First-principles data

## Cu2CdSiSe4 (I-42m)
GGA-PBEsol results
mean electron effective mass: 0.05 electron masses

## Xe (xenon) (No. 194)
HSEsol results
calculated smallest direct gap: 7.320 eV
hole mass (harmonic mean over directions): 2.205 m_e
observed: Xe (Fm-3m): band gap 9.33 eV (limit of the j=3/2 exciton series)

## W₂Co₃Ag₃ (No. 38), at 5 GPa
MS2 results
density of states within about 0.2 eV of the Fermi level: 0.974 states/eV per atom

## SmLa₂O₄Cl (No. 123)
HSE results
density of states within about 0.2 eV of the Fermi level: 0.343 states/eV per atom
spin polarisation near the Fermi level: 100 %
largest spin moment on one atom: 4.987 μB

## Rb₂AgBr₇ (No. 139)
evGW0@PBEsol results
calculated band gap: 1.89 eV

## Mg2HgC3N6 (C2/m)
GGA-PBEsol results
shear modulus (Hill average): 25.81 GPa
Young's modulus (Hill average): 71.11 GPa
Poisson's ratio (Hill average): 0.378
longitudinal speed of sound in a polycrystal: 5.502 km/s
transverse speed of sound in a polycrystal: 2.440 km/s

## ZnAs2Te (R3m), +0.5% biaxial strain in the (0001) plane
LC-ωPBE results
calculated band gap: 4.69 eV

## Sr2AsCl (R-3m)
HSE results
volume: 31.6 Å³ per atom